Experiment gives Cd0.2Zn0.8S (alloy, F-43m) a band gap of 3.25 eV (film, 190 nm, optical absorption). According to HSE06 hybrid DFT, ordered Cd₀.₂Zn₀.₈S [Cm, monoclinic] has a calculated largest Eg near the Fermi energy of 2.910 eV and a calculated HOMO-LUMO gap of 2.910 eV.
At the r2SCAN meta-GGA level, Ba substituting for K in K3B6O10Cl [R3m] (1 in 9) shows a total magnetic moment per cell of 1 μB and a largest local magnetic moment (spin contribution) of 0.121 μB.
At the HSE06 hybrid DFT level, ZrVN₂ [P3m1, trigonal] shows a formation energy of -1.37 eV atom⁻¹.
According to BLYP, Fe₃Pt₂Ni [C2/m, monoclinic] has a magnetic moment of 1.62 Bohr magnetons per atom.